Computed values

HSE06 run on Ru3Ni3Ge2Si2 (Cm, #8), +0.5% biaxial strain in the (010) plane finished: volume per atom = 13.6 Å³ per atom
r²SCAN run on CeCu2Si2 (I4/mmm, #139) (remark: without LO-TO splitting) finished: highest optical phonon frequency at Γ = 430 cm-1
PBEsol run on Cu3Ag6In2 (C2/m, #12) finished: formation energy from the elements = 0.03 eV atom⁻¹
r²SCAN run on HfWO5 (Pm, #6) finished: shortest bond length from Hf to its first coordination sphere = 1.944 Å, d_max from Hf to its first coordination shell = 2.213 Å
HSE06 run on Cs2Rb2KCuSb2 (R-3m, #166), -1% biaxial strain in the (10-10) plane finished: calculated direct band gap = 1.504 eV, E(ε) − E(0) = 0.762 meV per atom, avg. in-plane stress (+ = tension) = -0.263 GPa
r²SCAN+rVV10 run on C2H6Cd (P21/c, #14) finished: volume per atom = 9.9 Å³ per atom; vs measured: volume 11.16 Å³/atom (150 K, diffraction)
PBEsol run on NbCr4Mo5 (P4/mmm, #123) finished: average DOS within approximately ±0.2 eV of the Fermi level = 0.709 states/eV per atom
r²SCAN run on HfTi2SiO8 (Pmmn, #59) (remark: doubtful) finished: me* = 1.48 m₀